Computed values

formula & symmetry & case & theory & remark & result & experiment \\
\hline
Ba3Ga2O6 & I4/mmm & at 5 GPa & DFT (r2SCAN) & - & relative volume change -4.056 % & - \\
C1 In2 N1 Y6 & No. 123 & - & SevenNet-0 (machine-learned potential) & without LO-TO splitting & ω_max(Γ) 440 cm^-1 & - \\
Br8 C10 N2 & No. 14 & pressurized to 1 GPa & optPBE-vdW & - & V/N 19.8 A^3/atom & - \\
Fe5 Ge1 & No. 164 & non-spin-polarized & RPA@PBEsol & doubtful: it includes the strain energy of another functional's geometry & total energy with respect to the ferromagnetically initialised solution 399.0 meV per Fe atom & - \\
As1 Ga7 P3 Sb3 & No. 44 & same cell size and shape as In7P3AsSb3 & DFT (PBEsol) & - & computed band gap E_g 0.00 eV & - \\
γ-tungsten oxide (W18O49) & - & (001) biaxial strain, ε = -0.75% & DFT (r2SCAN) & - & longest W–neighbour distance in the first coordination sphere 2.091 angstrom; perpendicular strain ε_⊥ along the (001) normal 0.518 % & - \\
Al8 Co1 Cu4 Rh3 & No. 44 & (001) biaxial strain, ε = -0.75% & DFT (PBEsol) & - & average DOS within approximately ±0.4 eV of the Fermi level 0.124 states/eV per atom; energy relative to the unstrained structure 1.935 meV per atom; avg. in-plane stress (+ = tension) -2.886 GPa & - \\
Ag5 F4 I1 & No. 87 & (001) biaxial strain, ε = +2.25% & DFT (r2SCAN) & - & energy relative to the unstrained structure 5.770 meV per atom; avg. in-plane stress (+ = tension) 2.521 GPa & - \\
Al2 Co1 Fe1 Mn2 Ni2 & No. 115 & same cell size and shape as Mn2FeIr2CoAl2 & DFT (PBEsol) & - & total magnetic moment per atom 1.12 Bohr magnetons per atom & - \\
wolframite-type NiWO4 & - & [010] axis strained uniaxially by +4.5% & DFT (PBEsol) & - & hole conductivity effective mass (directional harmonic mean) 1.035 m_0; largest single-site spin moment (m_max) 1.519 Bohr magnetons; energy relative to the unstrained structure 11.23 meV per atom; σ (uniaxial, tension positive) 7.821 GPa & NiWO4 (P2/c): ordered moment = 2.25 μB (for Ni, by neutron diffraction, on a single crystal) \\
Ag1 As1 Cu2 Se4 & No. 111 & - & PBEsol+SOC & - & computed band gap E_g 0.00 eV & - \\
Ca1 I4 In2 & No. 12 & - & DFT (r2SCAN) & - & softest optical mode frequency at q = 0 (negative if unstable) 28.65 cm^-1 & - \\
Ti4 W5 & No. 139 & [100] axis strained uniaxially by +1.2% & EAM (force field) & - & V/N 16.7 A^3/atom & - \\
Al2 Ga1 In1 N4 & No. 12 & [001] axis strained uniaxially by +1.5% & hybrid DFT (HSE06) & - & longest Al–neighbour distance in the first coordination sphere 2.238 angstrom; avg. transverse strain ε_T -0.336 % & - \\
Al3 Co4 Nb2 & No. 164 & - & DFT (LDA) & doubtful & V/N 12.6 A^3/atom & - \\
NaAgTlPO4 & I-4 & on the lattice of KNaTlPO4 & DFT (LDA) & - & hole conductivity effective mass (directional harmonic mean) 2.154 m_0 & - \\
Mg1 Sb4 & No. 14 & - & PET-MAD-S 1.6 (machine-learned potential) & - & arithmetic mean of the Voigt and Reuss shear moduli 20.25 GPa; Young's modulus E in the Hill approximation 50.47 GPa; Voigt-Reuss-Hill Poisson ratio ν_VRH 0.246; longitudinal wave velocity of the polycrystalline aggregate 3.338 km/s; polycrystalline shear wave velocity 1.938 km/s; Debye temperature from elastic wave velocities 202.7 K & - \\
I4 Li1 Ni1 & No. 10 & - & r2SCAN-L & - & computed band gap E_g 0.00 eV & - \\
Ba1 O8 V3 & No. 12 & - & MS0 & - & total magnetic moment per atom 0.08 Bohr magnetons per atom & - \\
BaPb5O6 & C2/m & - & hybrid DFT (HSE06) & - & V/N 19.3 A^3/atom & - \\
Ag2 Co1 In2 Pd1 & No. 156 & - & MS-PBEl & - & computed band gap E_g 0.00 eV & - \\
Al2 Mg1 O6 Si1 & No. 164 & - & r2SCAN+D3(BJ) & - & computed band gap E_g 2.18 eV & - \\
Au2 Fe1 Ni8 & No. 12 & - & DFT (r2SCAN) & - & average DOS within approximately ±0.4 eV of the Fermi level 0.872 states/eV per atom; spin polarization P close to the Fermi level -66.59 %; largest single-site spin moment (m_max) 3.129 Bohr magnetons & - \\
Pd5Ag & C2/m & - & hybrid DFT (HSE06) & - & formation energy per atom -0.03 eV/atom & - \\
Bi3 Ca7 O2 & No. 139 & +2.4% biaxial strain parallel to (001), zero out-of-plane strain & PET-OMat-S (machine-learned potential) & - & energy relative to the unstrained structure 9.296 meV per atom; avg. in-plane stress (+ = tension) 2.284 GPa & - \\
C15H10Te2 & P-1 & - & r2SCAN+D3(BJ) & - & formation energy per atom 0.10 eV/atom & - \\
Co1 Cu1 Nb1 Ni1 & No. 47 & - & SevenNet-0 (machine-learned potential) & doubtful: it relaxed to a cell whose proportions differ from the given one's by over 8%; without LO-TO splitting & ω_max(Γ) 217 cm^-1 & - \\
C6 Cr1 Si4 W1 & No. 156 & (0001) biaxial strain, ε = +1.6% & DFT (PBEsol) & - & total magnetic moment per atom 0.16 Bohr magnetons per atom & - \\
As1 U1 & No. 194 & - & DFT (r2SCAN) & doubtful & arithmetic mean of the Voigt and Reuss shear moduli 15.98 GPa; Young's modulus E in the Hill approximation 43.94 GPa; Voigt-Reuss-Hill Poisson ratio ν_VRH 0.375 & - \\
C1 N2 Nb2 W2 & No. 1 & - & optB88-vdW & - & average DOS within approximately ±0.4 eV of the Fermi level 0.348 states/eV per atom & - \\
Cu2 In1 U2 & No. 127 & - & MACE-MPA-0 (machine-learned potential) & not the ground state & C11 56.66 GPa; C12 133.2 GPa; C13 58.01 GPa; C33 150.0 GPa; C44 47.23 GPa & - \\
Al1 O4 W1 & No. 71 & pressurized to 10 GPa & DFT (PBEsol) & doubtful: the cells may differ in a second way, such as a distortion that only some of them made, so their differences needn't come from the stated change & average DOS within approximately ±0.4 eV of the Fermi level 0.500 states/eV per atom & - \\